We ran DFT-PBEsol on zinc-blende InAs (F-43m) (at 3 GPa) and found that its modulus of rigidity (Hill average) is 26.29 GPa, its Young's modulus (Voigt–Reuss–Hill average) is 70.08 GPa, its C$_{11}$ is 91.83 GPa, its C$_{12}$ is 59.01 GPa, its C$_{44}$ is 36.05 GPa and its ν (Hill average) is 0.333. Measurements on InAs (F-43m) at ambient pressure find a shear modulus of 29.5 GPa (isotropic average of measured elastic constants), a Young's modulus of 76 GPa (polycrystal), a C11 of 83.4 GPa (293 K), a C12 of 45.26 GPa (single crystal, 293 K), a C44 of 39.6 GPa (single crystal, 298 K, adiabatic) and a Poisson's ratio of 0.282 (isotropic average of measured elastic constants).

When NbW2CN2 (P-6m2) is calculated with PET-OMat-S (machine-learned potential), the modulus of rigidity (Hill average) is 222.8 GPa, the Young's modulus (Voigt–Reuss–Hill average) is 550.1 GPa, the C$_{11}$ is 643.7 GPa, the C$_{12}$ is 202.2 GPa, the C$_{13}$ is 170.6 GPa and the C$_{33}$ is 737.2 GPa.

We ran DFT-PBEsol on zinc blende BP (F$\bar{4}$3m) (-2.4% axial strain in the [111] direction) and found that its modulus of rigidity (Hill average) is 167.4 GPa, its Young's modulus (Voigt–Reuss–Hill average) is 384.2 GPa, its strain energy E$_s$ is 8.887 meV atom⁻¹, its uniaxial stress (+ tensile, − compressive) is -10.35 GPa and its ν (Hill average) is 0.147. Experiment gives unstrained BP (F-43m) a shear modulus of 136 GPa, a Young's modulus of 324 GPa and a Poisson's ratio of 0.19.

When AuGa$_2$ (Fm$\bar{3}$m) is calculated with PET-OMAD-S (machine-learned potential), the modulus of rigidity (Hill average) is 11.70 GPa, the Young's modulus (Voigt–Reuss–Hill average) is 33.54 GPa, the C$_{11}$ is 92.98 GPa, the C$_{12}$ is 80.07 GPa, the C$_{44}$ is 17.41 GPa and the ν (Hill average) is 0.434.

We ran PET-OMat-S (machine-learned potential) on AlB2N2P (P3m1) and found that its modulus of rigidity (Hill average) is 66.76 GPa, its Young's modulus (Voigt–Reuss–Hill average) is 179.8 GPa, its C$_{11}$ is 306.6 GPa, its C$_{12}$ is 154.1 GPa, its C$_{13}$ is 63.68 GPa and its C$_{33}$ is 608.2 GPa.

When fcc Sr is calculated with DFT-PBE, the modulus of rigidity (Hill average) is 6.15 GPa, the Young's modulus (Voigt–Reuss–Hill average) is 15.74 GPa, the C$_{11}$ is 15.26 GPa, the C$_{12}$ is 10.32 GPa, the C$_{44}$ is 11.11 GPa and the ν (Hill average) is 0.281. In the lab, Sr (Fm-3m) shows a shear modulus of 6.03 GPa, a Young's modulus of 15.7 GPa (fcc, 300 K, annealed), a C11 of 14.7 GPa (single crystal, 298 K), a C12 of 12.04 GPa (from measured phonon spectra), a C44 of 9.9 GPa (from measured phonon spectra) and a Poisson's ratio of 0.284.

When CaCu5 (P6/mmm) is calculated with PET-OMAD-S (machine-learned potential), the modulus of rigidity (Hill average) is 44.40 GPa, the Young's modulus (Voigt–Reuss–Hill average) is 115.8 GPa, the C$_{11}$ is 144.1 GPa, the C$_{12}$ is 65.43 GPa, the C$_{13}$ is 71.58 GPa and the C$_{33}$ is 187.2 GPa.

When Al$_3$Ag (P4/mmm) is calculated with MACE-MPA-0 (machine-learned potential), the modulus of rigidity (Hill average) is 21.08 GPa, the Young's modulus (Voigt–Reuss–Hill average) is 58.57 GPa, the C$_{11}$ is 120.8 GPa, the C$_{12}$ is 73.79 GPa, the C$_{13}$ is 69.47 GPa and the C$_{33}$ is 126.1 GPa.